Computed values

Within r2SCAN, Co₃Mn₂VAs₃ [C222₁, #20] is found to have a volume of 14 Å³ per atom. CoLaSb₂ [P4/nmm, #129] was studied in r2SCAN, where its volume equals 25 Å³ per atom. TaBiBa₂O₆ [R3̄, #148] was studied in r2SCAN, where its volume equals 16 Å³ per atom. SnNa₂Se₃ [C2/m, #12] was studied in r²SCAN+rVV10, where its volume equals 24 Å³ per atom. Within r2SCAN, IrKTe₂ [R3̄m, #166] is found to have a volume of 28 Å³ per atom. Within r²SCAN+rVV10, enargite-type copper selenophosphate is found to have a volume of 20 Å³ per atom. Experiment gives Cu3PSe4 (Pmn21) a volume of 20.39 Å³/atom (diffraction). Within r²SCAN+rVV10, K₂SiO₃ (potassium metasilicate) [C2/m, #12] is found to have a volume of 16 Å³ per atom. In experiments on K2SiO3 (P21/c), the volume is 16.80 Å³/atom (diffraction). WCrF₆ [I4/m, #87] was studied in r²SCAN+U, where its volume equals 15 Å³ per atom. Within r²SCAN+rVV10, NaVN2 [P4/nmm] is found to have a volume of 13 Å³ per atom. Within r2SCAN, Mg₄S₉ [P1, #1] is found to have a volume of 21 Å³ per atom. Within PBE, TiLu₂O₅ [C2/c, #15] is found to have a volume of 13 Å³ per atom. CaSrO₂ [R3̄m, #166] (spin polarization neglected) was studied in PBE, where its volume equals 16 Å³ per atom. Au₂MgGd [I4/mmm, #139] was studied in r²SCAN+rVV10, where its volume equals 21 Å³ per atom. Within r²SCAN+U, MgP₂O₄F₄ [C2, #5] (spin polarization neglected) is found to have a volume of 15 Å³ per atom. Within r2SCAN, MnMg₂H₇ [P4₂, #77] is found to have a volume of 7 Å³ per atom. Within r²SCAN+rVV10, CdPa₂As₄ [I4̄2d, #122] is found to have a volume of 22 Å³ per atom. MoNaF₆ [Fm3̄m, #225] was studied in r2SCAN, where its volume equals 18 Å³ per atom. Experiment gives MoNaF6 (Fm-3m) a volume of 17.19 Å³/atom (diffraction). fcc vanadium dihydride was studied in PBE, where its volume equals 6 Å³ per atom. Experiment gives it a volume of 6.49 Å³/atom (diffraction). Ga₃K [I4̄m2, #119] was studied in r2SCAN, where its volume equals 24 Å³ per atom. In the lab, Ga3K (I-4m2) shows a volume of 24.30 Å³/atom (diffraction). Ag₂TeS₃ [Cc, #9] was studied in r²SCAN+rVV10, where its volume equals 23 Å³ per atom. Experimentally, it has a volume of 22.90 Å³/atom (diffraction). Within r2SCAN, CdAgF₄ [C2/m, #12] is found to have a volume of 13 Å³ per atom. Within r2SCAN, Pa2SiSe [R-3m] is found to have a volume of 24 Å³ per atom. Rb2LiAlF6 [P-3m1] was studied in r²SCAN0, where its volume equals 14 Å³ per atom. KPd2O3 [R-3m] was studied in r²SCAN+rVV10, where its volume equals 16 Å³ per atom. When it is measured, the volume is 16.66 Å³/atom (293 K, diffraction).